{"formula": "Sc2AlN3", "sg": "Immm", "case": "+3% biaxial strain in the (001) plane, other dimensions held", "xc": "DFT-r2SCAN", "softest optical mode frequency at q = 0 (negative if unstable) [1/cm]": -189.0}
{"formula": "rutile GeO2", "sg": "P42/mnm", "case": "+2% uniaxial strain along [100], other dimensions held", "xc": "DFT-PBEsol", "softest optical mode frequency at q = 0 (negative if unstable) [1/cm]": 161.2, "⟨ε_∞⟩": 4.508, "n_avg (long-wavelength limit, mean over directions)": 2.123, "experiment": "unstrained GeO2 (P42/mnm): electronic permittivity 4.1 (in the basal plane); unstrained GeO2 (crystalline, 6-coordinated Ge, P42/mnm): refractive index 2.016 (at 589 nm, mean over crystal directions if anisotropic)"}